First-principles data

Sb6TeSe3 (Pm), (100) biaxial strain, ε = +1.2% by CHGNet 0.3.0 (machine-learned potential) => volume 30.9 Å³ per atom
GaInAs2 (Pmc21) by SevenNet-l3i5 (machine-learned potential) => energy of formation -0.28 eV per atom
TiSi4C5 (R3m) by r2SCAN meta-GGA => volume 10.9 Å³ per atom
Ni2SiSe4 (Fd-3m) by DFT (PBEsol) => density of states within about 0.4 eV of the Fermi level 0.587 states/eV per atom
Y2ZnIn (Amm2) by PET-MAD-S 1.6 (machine-learned potential) => bulk modulus 59 GPa
LaAuIn5 (P4/mmm) by r²SCAN+SOC => calculated band gap 0.00 eV
Rb4CdZnSn2 (C2/m) by optB86b-vdW => hole mass (harmonic mean over directions) 0.977 m_e
Sc3YGaN5 (Imm2) by DFT (PBEsol) => energy of formation -1.59 eV per atom
CdF2 (Pnma), +3% biaxial strain in the (010) plane, other dimensions held by HSE06+BSE => refractive index at 589 nm with excitons 1.721 [experimental value: unstrained CdF2 (C1 (fluorite), Fm-3m): refractive index = 1.56 (at 589 nm)]
coesite (silica), -1.6% uniaxial strain parallel to [001] by HSE06 hybrid DFT (remark: doubtful: a label or description may not fit the structure that was computed) => calculated smallest direct gap 7.898 eV [experimental value: unstrained SiO2 (P42/mnm): optical gap = 8.75 eV (single crystal, 290 K, optical absorption threshold)]
Zr2WSi2 (P4/mbm) by MACE-MPA-0 (machine-learned potential) => shear modulus (Hill average) 100.5 GPa, Young's modulus (Hill average) 252.9 GPa, elastic constant C11 268.9 GPa, elastic constant C12 153.6 GPa, elastic constant C13 117.7 GPa, elastic constant C33 261.8 GPa
Ruddlesden-Popper Ba2ZrO4, +2% uniaxial strain parallel to [001] by HSEsol => calculated smallest direct gap 4.819 eV, median energy of the optical transitions 9.905 eV